Within AM05, cubic WO3 (biaxial ε∥ = -2%, (001) plane) is found to have a volume of 13.3 Å3/atom. In the lab, unstrained WO3 (P21/c) shows a volume of 13.22 Å³/atom (diffraction).
Within r2SCAN+rVV10, 2H-WS2 [P6_3/mmc, #194] is found to have a volume of 18.1 Å3/atom. Experimentally, WS2 (P63/mmc) has a volume of 17.68 Å³/atom (diffraction).
BaMnF4 [Cmc2_1, #36] was studied in MACE-MPA-0 (machine-learned potential), where its volume equals 17.1 Å3/atom. In the lab, it shows a volume of 15.93 Å³/atom (245 K, diffraction).
Within r2SCAN meta-GGA, HfTi3Si8 [Amm2] is found to have a volume of 14.7 Å3/atom.
Within DFT (PBEsol), Pb2HfNbO6 [P4/mmm] (+2.4% biaxial strain in the (110) plane) is found to have a volume of 14.0 Å3/atom.
PtCu5 [Cmmm, #65] (ε_[001] = +1%, uniaxial) was studied in MEAM (force field), where its volume equals 12.4 Å3/atom.
CuHgO2 [P3m1, #156] was studied in MACE-MPA-0 (machine-learned potential), where its volume equals 14.5 Å3/atom.
Ag4CuNiSn2 [Pm] (-3.6% biaxial strain in the (001) plane) was studied in DFT (PBE), where its volume equals 17.4 Å3/atom.
Sc2Ru3Pd3C2 [P-4m2] was studied in DFT (PBE), where its volume equals 14.1 Å3/atom.
Ga2PSb [P-4m2] was studied in DFT-LDA, where its volume equals 23.6 Å3/atom.
Within MACE-MPA-0 (machine-learned potential), Ti3Cu2Al [Pmmn, #59] is found to have a volume of 15.1 Å3/atom.
Zr2Mo2C3Si [P6_3mc, #186] (ε_[0001] = -3%, uniaxial) was studied in DFT (PBEsol), where its volume equals 12.5 Å3/atom.
Ga5ScN6 [R3] was studied in r2SCAN meta-GGA, where its volume equals 11.9 Å3/atom.
CSi7 [I-42m, #121] was studied in GFN1-xTB (tight binding), where its volume equals 18.7 Å3/atom.
HfTa3O8 [Pmmm] was studied in r2SCAN meta-GGA, where its volume equals 12.0 Å3/atom.
Within PET-OMat-S+D3(BJ) (machine-learned potential), BiBr3 [P6322] is found to have a volume of 33.4 Å3/atom. As measured, BiBr3 (C2/m) has a volume of 36.37 Å³/atom (diffraction).